DFT results

With GGA-PBEsol, we obtain for Bi1 In1 S4 Zn1 (Imma, No. 74) (remark: doubtful) a hole mass (harmonic mean over directions) of 0.765 m_e.

In the lab, SiO2 (alpha-quartz, P3121) shows a Debye temperature of 572 K (single crystal, 298 K, from elastic constants). In the lab, SiO2 (amorphous, fused silica) shows a transverse speed of sound of 3800 m/s, or 3.8 km/s (298 K, approximate typical value). Calculations on beta-cristobalite silica (I-42d, No. 122) with r²SCAN yield a transverse speed of sound in a polycrystal of 3.847 km/s and an elastic Debye temperature of 504.0 K.

With r²SCAN, we obtain for BeHgZnS3 (Imm2) (-1.5% biaxial strain in the (100) plane) a longest distance from Hg to its first shell of neighbours of 2.525 Å and a strain normal to the (100) plane of 1.276 %.

Calculations on As2 Be1 Cs4 (R-3m, No. 166) with LAK yield a mean electron mass of 0.34 m_e.

As measured, Sc2O2S (P63/mmc) has a volume of 13.43 Å³/atom (diffraction). Calculations on scandium oxysulfide (Sc2O2S) (P-3m1, No. 164) with PET-OMat-S+D3(BJ) (machine-learned potential) yield a volume of 13.4 Å³/atom.

With r²SCAN, we obtain for In1 N4 P1 Zn2 (Pmn2_1, No. 31) a static permittivity of 10.8.

With EAM (force field), we obtain for Co4 Ni1 Pt1 (P6/mmm, No. 191) an elastic constant C44 of 30.25 GPa, a Poisson's ratio (Hill average) of 0.365, a longitudinal speed of sound in a polycrystal of 4.954 km/s, a transverse speed of sound in a polycrystal of 2.287 km/s and an elastic Debye temperature of 340.1 K.

With r²SCAN, we obtain for Si1 Ti1 V1 (P4/nmm, No. 129) (uniaxially strained by +1% along [100]) (remark: without LO-TO splitting) a top optical phonon of 413 cm-1.

Calculations on Ag1 O6 P3 (P2/m, No. 10) with HSE yield a density of 3.373 g/cm³, a mean distance to the nearest neighbour of 1.726 Å, a lattice constant a of 4.709 Å, a lattice constant b of 4.804 Å, a lattice constant c of 6.528 Å and a mean distance from P to its 6 nearest neighbours of 2.085 Å.

With PET-OMat-S (machine-learned potential), we obtain for BaHfAu2Ga2 (P-6m2) a shear modulus (Hill average) of 31.58 GPa, a Young's modulus (Hill average) of 82.64 GPa, an elastic constant C11 of 152.5 GPa, an elastic constant C12 of 72.90 GPa, an elastic constant C13 of 29.33 GPa and an elastic constant C33 of 105.1 GPa.

With WC, we obtain for Mo1 Ni1 Pt1 Ti1 (Pmmm, No. 47) a density of states within about 0.2 eV of the Fermi level of 0.810 states/eV per atom and a mean Fermi velocity of 3.808 10⁵ m/s.

With GGA-PBEsol, we obtain for InAlSTe (Pm) (-0.5% biaxial strain in the (001) plane) an energy relative to the unstrained cell of 0.196 meV/atom and a mean in-plane stress, positive in tension of -0.243 GPa.